First-principles data

rutile TiO<sub>2</sub>, (100) surface, 4.6 Å thick
functional: optB86b-vdW
electron affinity χ: 4.9 eV
measured: TiO2 (rutile, P42/mnm): electron affinity 4 eV

GaIn<sub>3</sub>Se<sub>4</sub> (space group Pm), two-dimensional structure, 1-layer
functional: HSE06 hybrid DFT
remark: doubtful
electron affinity χ: 4.1 eV

AlGaSb<sub>2</sub> (space group R3m), (11-20) surface, 8.7 Å thick
functional: DFT (PBE)
electron affinity χ: 3.9 eV

Ga<sub>6</sub>Te<sub>3</sub>Se<sub>2</sub>S, two-dimensional structure
functional: SCAN
remark: doubtful
electron affinity χ: 3.6 eV

PbS (space group P6<sub>3</sub>mc), (11-20) surface, 8.2 Å thick
functional: HSE06@PBE
electron affinity χ: 3.3 eV
measured: PbS (Fm-3m): electron affinity 4.6 eV (300 K)

gamma-InSe (space group R3m), sheet, 3 layers
functional: DFT-LDA
electron affinity χ: 4.8 eV
measured: InSe (layered, R3m): electron affinity 4.45 eV (few layers)

ZnCdSe<sub>2</sub> (space group P3m1), (11-20) surface, 6.3 Å thick
functional: DFT (PBE)
electron affinity χ: 4.0 eV

SnGeTeSe, two-dimensional structure
functional: r2SCAN meta-GGA
remark: doubtful
electron affinity χ: 3.2 eV